Calculated properties

* Sr2Fe2CP2 (space group No. 12): DFT (r2SCAN) lattice parameter a 10.76 Å, lattice parameter b 3.849 Å, lattice constant c 7.050 Å, crystallographic density Dx 4.932 g/cc, mean NN distance 2.173 Å, β (conventional cell) 123.6 deg
* ordered K0.2Na0.8Br (space group No. 71): hybrid DFT (HSE06) calculated smallest valence-to-conduction band gap at the same k-point 5.256 eV
* SnSTe (space group F-43m): hybrid DFT (HSE06) VRH shear modulus G 21.04 GPa, Hill Young's modulus EH 52.82 GPa, elastic constant C11 56.58 GPa, elastic constant C12 25.69 GPa, elastic constant C44 25.88 GPa, ν_VRH 0.255
* CsScMnI6 (space group No. 149), biaxially strained by -1.5% in the (0001) plane: MGGAC magnetization M 0.56 μB per atom
* VFe6Ni7 (space group No. 123), at 1.5 GPa: PET-OMat-S (machine-learned potential) volume per atom 11.2 Å3/atom
* Ti2IrPtNi2Ga2 (space group P-4m2): SOGGA volume per atom 13.4 Å3/atom
* Ce3Pt4Ge2Si2 (space group Immm), at 6 GPa: DFT-PBEsol longest Ge–neighbour distance in the first coordination sphere 2.440 Å, dilatation ΔV/V -4.163 %
* CoNiAgAl3 (space group No. 139): DFT (LDA) density of electronic states g(E) within roughly 0.4 eV on either side of the Fermi level 0.487 states/eV per atom
* Cu2HgSnSe4 (space group No. 38): MACE-MPA-0 (machine-learned potential) volume per atom 25.7 Å3/atom [expt.: Cu2HgSnSe4 (I-42m): volume = 24.25 Å³/atom (diffraction)]
* WPd9Au2 (space group I4/mmm): DFT-PBEsol (remark: doubtful) density of electronic states g(E) within roughly 0.4 eV on either side of the Fermi level 0.912 states/eV per atom
* ZrTa2Mo2C5 (space group No. 12), +3% (100) biaxial strain, out-of-plane dimension fixed: PET-OMat-S (machine-learned potential) elastic strain energy 39.39 meV atom⁻¹, average in-plane stress (tensile positive) 17.32 GPa
* Fe4Pt3Ag2 (space group No. 12): hybrid DFT (HSE06) calculated band-gap energy 0.00 eV